WSnS4 (space group P2/m, #10)
functional: rev-vdW-DF2
remark: without LO-TO splitting
highest-frequency Γ mode without LO–TO splitting: 357 cm^-1

Fe4ScLa (space group F-43m, #216), +3% uniaxial strain along [001]
functional: PBEsol
magnetization M: 1.14 Bohr magnetons per atom

TaHfO4 (space group P21/c, #14)
functional: MACE-MPA-0 (machine-learned potential)
average volume per atom: 12.3 Å^3/atom

antiperovskite AlTi3C
functional: PBEsol
average volume per atom: 14.2 Å^3/atom

Pb2InNbO6 (lead indium niobate) (space group P4/mmm, #123)
functional: PET-MAD-S 1.6 (machine-learned potential)
average volume per atom: 13.8 Å^3/atom

HfS2 (hafnium disulfide), nanosheet
functional: HSE06
calculated bandgap energy: 2.01 eV

SnInNaO4 (space group Pmc21, #26)
functional: SevenNet-l3i5 (machine-learned potential)
formation energy per atom: -1.64 eV/atom

BiSbTe3 (space group Pmc21)
functional: SCAN
electron effective mass m*: 0.24 m0

Ta3NbS8 (space group Pmm2)
functional: PBE+D3(BJ)
remark: doubtful
electronic density of states near the Fermi level (within about 0.4 eV): 0.624 states/eV per atom

BiSbSeTe2, nanosheet, +1% biaxial strain in its plane
functional: PBE
remark: doubtful
ionisation energy: 5.14 eV

Zr3Hf3N4O6 (space group Cm, #8)
functional: MACE-MPA-0 (machine-learned potential)
average volume per atom: 14.4 Å^3/atom

NiMnCo (space group P3m1, #156)
functional: SevenNet-0 (machine-learned potential)
average volume per atom: 10.8 Å^3/atom

Mg3CdO4 (space group P3m1, #156)
functional: r2SCAN
remark: doubtful: it includes the strain energy of another functional's geometry
formation energy per atom: -2.40 eV/atom

NbTaC2 (space group P-6m2, #187), +1.5% biaxial strain in the (0001) plane
functional: r2SCAN
electronic density of states near the Fermi level (within about 0.2 eV): 0.834 states/eV per atom

Sn2Ni9Eu (space group P4/mbm, #127)
functional: PBE+U
calculated band gap on the k-point mesh, which may exceed the true gap (0 if below 0.1 eV): 0.00 eV

V3Se4, nanosheet
functional: PBEsol
⟨d_NN⟩: 2.495 angstrom
geometric thickness (center to center of the outermost atoms): 9.614 angstrom
a-axis length: 3.454 angstrom
mean distance between the V site and its first-shell neighbors: 2.918 angstrom

Al2Se3 (aluminum selenide) (space group R-3c, #167)
functional: HSE06@PBE
calculated bandgap energy: 2.17 eV
measured: Al2Se3 (defect wurtzite, P63mc): band gap = 3.1 eV (300 K)

LiMnO2 (lithium manganese(III) oxide) (space group R3m, #160)
functional: MACE-MPA-0 (machine-learned potential)
remark: not the ground state
average volume per atom: 10.0 Å^3/atom
measured: LiMnO2 (Pmmn): volume = 9.26 Å³/atom (diffraction)

B2AsSb (space group P-4m2)
functional: HSE06
calculated lowest direct bandgap: 1.591 eV

Ga2O3 (gallium(III) oxide) (space group R3m, #160)
functional: optB88-vdW
calculated lowest direct bandgap: 1.625 eV
measured: Ga2O3 (β, C2/m): smallest direct gap = 4.9 eV (ARPES)

PbSe (lead selenide) (space group Cmcm, #63)
functional: PET-MAD-S 1.6 (machine-learned potential)
remark: doubtful: it includes the strain energy of another functional's geometry
relative energy E_rel (reference: Pm-3m structure): -222.1 meV per atom

RuHfPb2O6 (space group C2/m, #12)
functional: LAK
remark: doubtful: it includes the strain energy of another functional's geometry
formation energy per atom: -2.11 eV/atom

TiSi2C3 (space group P3m1), +3% uniaxial strain along [0001]
functional: HSE06
calculated lowest direct bandgap: 1.848 eV

Fe3TlSe3 (space group P63/m), spins alternating (0001) planes
functional: LDA
remark: doubtful: it includes the strain energy of another functional's geometry
energy difference E − E(FM start): 134.4 meV per Fe atom